* SnCd₂S₂Se [P3m1], (112̄0) surface, film thickness 9.9 Å: PBEsol E_vac − E_VBM 4.6 eV
* HgMnRb₂Cl₆ [Fm3̄m]: r²SCAN+rVV10 (remark: not the ground state) E_form -1.7 eV per atom
* Si₂GeSn [P1], neutral Ge-on-Si antisite (next to 3 Ge and 1 Sn), vs. pure elements, 32 atoms/cell: HSE06 (remark: doubtful: it includes the strain energy of another functional's geometry) defect formation enthalpy ΔHf -0.1 eV
* ZnCd₃Se₂Te₂ [Pmm2], neutral native Te interstitial, vs. pure elements, 32 atoms/cell: MACE-MPA-0 (machine-learned potential) defect formation enthalpy ΔHf 1.5 eV
* Ag₄Au₄Pd [I4/mmm], substitutional Pt on the Ag site, 1 out of 12: vdW-DF3-opt1 density of states N(E) averaged over approximately EF ± 0.4 eV 0.305 states/eV per atom
* B2 VRu [Pm-3m], Cr substituting for V, 25% Cr: optB86b-vdW density of states N(E) averaged over approximately EF ± 0.4 eV 1.311 states/eV per atom, near-EF spin polarization 26.61 %, total spin magnetic moment of the cell 3.434 μB, largest single-site spin moment (m_max) 2.412 μB
* Y6Ge2Se3S [P-1], neutral Y vacancy (next to 2 Ge, 1 S and 3 Se), 36-atom cell, from the pure elements: MACE-MPA-0 (machine-learned potential) defect formation enthalpy ΔHf 2.8 eV
* InFeIr2O7 [Imma]: PBEsol (remark: not the ground state) density 9.283 g/cm³, mean nearest-neighbour (NN) spacing 1.987 Å, lattice parameter along the a axis 6.911 Å, unit-cell edge length b 6.989 Å, unit-cell parameter c 9.882 Å, average nearest-neighbor distance around In (CN = 8) 2.333 Å
* tetradymite (Bi2Te2S) [R-3m], Br substituting for Te, 1 in 14: HSE06+D3(BJ) theoretical largest Eg near the Fermi energy 0.435 eV, theoretical occupied-unoccupied gap 0.000 eV [lab value: undoped Bi2Te2S (R-3m): band gap = 0.22 eV (polycrystal, from the Seebeck coefficient against temperature)]
* Al₅InSb₆ [Pm], neutral vacancy on the Sb sublattice (site 5 of 6), 24-atom simulation cell: HSE06 (remark: doubtful) total spin magnetic moment of the cell 0.000 μB, largest single-site spin moment (m_max) 0.000 μB
* Sn₃Pd₂Y₃ [P31m]: MVS density of states N(E) averaged over approximately EF ± 0.4 eV 0.476 states/eV per atom
* RbCsBr₂F₂ [I4mm]: SevenNet-l3i5+D3(BJ) (machine-learned potential) average volume per atom 29 Å³/atom
* Zn₉Zr₂Y [C2/m], substitutional Nb on the Zr site, 1 out of 6: r2SCAN lattice parameter along the a axis 9.060 Å, unit-cell edge length b 5.228 Å, unit-cell parameter c 8.818 Å, mean dopant–neighbour distance over the 16 closest atoms 3.054 Å, atomic volume change ΔΩ/Ω0 -1.006 %
* In₂YKCl₆ [R3], substitutional Sr on the Y site, 1 out of 4: PBEsol+SOC total spin magnetic moment of the cell 0.997 μB, largest single-site spin moment (m_max) 0.355 μB, largest absolute orbital contribution to an atom's magnetic moment 0.001 μB
* NaAgIn2Te4 [I-4], Cd substituting for Ag, 1 in 4: r2SCAN lattice parameter along the a axis 6.788 Å, unit-cell parameter c 12.78 Å, mean dopant–neighbour distance over the 4 closest atoms 2.875 Å, atomic volume change ΔΩ/Ω0 1.726 %
* Pt₅Co [P4/mmm], (110) surface, film thickness 7.7 Å: r2SCAN (remark: doubtful: it includes the strain energy of another functional's geometry) surface energy 2.0 J/m²